Simulation summary

[DFT (PBEsol)] Ir8 V1 (I4/mmm), (110) slab, film thickness 11.4 Å: work function = 5.4 eV
[DFT (r2SCAN)] Ga1 La3 O1 (R-3m): density of states within about 0.4 eV of the Fermi level = 0.658 states/eV per atom
[SOGGA] La3Au8Al3 (P-1), neutral Au vacancy (site 4 of 4), 28-atom cell: density of states within about 0.4 eV of the Fermi level = 0.550 states/eV per atom
[DFT (PBEsol)] Ag3 Au3 Ca1 La2 (P-62m): energy of formation = -0.5 eV/atom
[DFT (r2SCAN)] Al1 Mg2 Pt1 (P6₃/mmc), (11-20) slab, film thickness 10.9 Å: work function = 4.3 eV
[DFT (PBEsol)] BeAg2I4 (I-42m), (101) surface, 16.7 Å film: electron affinity = 3.3 eV
[DFT (r2SCAN)] Er1 Os2 Si2 (I4/mmm), (100) slab, film thickness 6.2 Å: work function = 4.4 eV
[DFT (r2SCAN)] rhombohedral perovskite LaCuO₃, point defect Zr_Cu, 1 out of 8 (remark: doubtful: a missing or small moment may come from starting with too little spin, or none): density of states within about 0.4 eV of the Fermi level = 0.244 states/eV per atom
[hybrid DFT (HSE06)] Bi1 C1 Hf2 (P6₃/mmc), (11-20) slab, film thickness 8.5 Å (remark: doubtful: it includes the strain energy of another functional's geometry): surface energy = 1.7 J/m2
[hybrid DFT (HSE06)] P3 S4 Y8 (C2/m), point defect V_Y⁰ (next to 2 P and 3 S), cell size N_atoms = 30: density of states within about 0.4 eV of the Fermi level = 0.288 states/eV per atom
[hybrid DFT (HSE06)] wolframite-type ScNbO₄ (P2/c), vanadium replacing niobium, 12.5% V doping: calculated widest gap near the Fermi level = 4.306 eV, calculated gap between filled and empty levels = 4.306 eV; vs experiment: undoped ScNbO4 (monoclinic wolframite-type, P2/c): band gap 4.8 eV (powder, UV-vis diffuse reflectance)
[DFT (r2SCAN)] Bi3 Cs1 Mg4 (P4/mmm), point defect V_Bi⁰ (4-fold site), cell size N_atoms = 32: net spin moment of the cell = 1 μB, largest spin moment on one atom = 0.087 μB
[DFT (PBEsol)] Se1 Te2 Zn3 (P6₃mc), (10-10) slab, film thickness 7.2 Å: electron affinity = 3.7 eV
[PET-OMat-S (machine-learned potential)] Hf5 Se9 Te1 (P3m1), point defect Br_Se (site 1 of 9), 1 out of 27 (remark: doubtful: it includes the strain energy of another functional's geometry): substitution energy = -0.1 eV
[DFT (PBEsol)] L12 VRh₃, point defect Au_Rh, 1 out of 24: density of states within about 0.4 eV of the Fermi level = 0.786 states/eV per atom
[DFT (r2SCAN)] UCuGa (P63/mmc), (10-10) surface, 4.0 Å film: net moment = 1.1 μB/atom
[DFT (r2SCAN)] Al2 Ba1 Zn1 (R-3m), (11-20) slab, film thickness 6.5 Å: density of states within about 0.2 eV of the Fermi level = 0.524 states/eV per atom
[DFT (r2SCAN)] Fe1 Ir1 O4 (I4₁md), point defect Mn_Fe, 1 out of 4 (remark: doubtful): density of states within about 0.4 eV of the Fermi level = 0.348 states/eV per atom, net spin moment of the cell = 1.515 μB
[DFT (PBEsol)] Al5 Co2 Ti1 (I4/mmm), point defect Cᵢ⁰, cell size N_atoms = 32: density of states within about 0.4 eV of the Fermi level = 0.445 states/eV per atom
[DFT (r2SCAN)] ZnNi2Se4 (I41/amd), neutral Zn vacancy, 28-atom cell: mean outward shift of the defect site's first shell of neighbours = 0.012 Å, largest shift of a host atom = 0.046 Å
[SevenNet-0 (machine-learned potential)] Cu1 Ni1 Si1 Sr1 (R3m): elastic constant C44 = 13.13 GPa, Poisson's ratio (Hill average) = 0.337, longitudinal speed of sound in a polycrystal = 4.438 km/s, transverse speed of sound in a polycrystal = 2.203 km/s, elastic Debye temperature = 275.2 K
[SOGGA] Mg3 Zr1 (P4/mmm), point defect Krᵢ⁰, 48-atom supercell, Zr-rich conditions: defect formation energy = 6.0 eV
[mBEEF] CaSc2Zn9 (C2/m): density of states within about 0.4 eV of the Fermi level = 0.538 states/eV per atom
[DFT (r2SCAN)] Ru3 Ta4 W1 (I4/mmm), point defect Zr_Ta, 1 out of 16: density of states within about 0.4 eV of the Fermi level = 0.765 states/eV per atom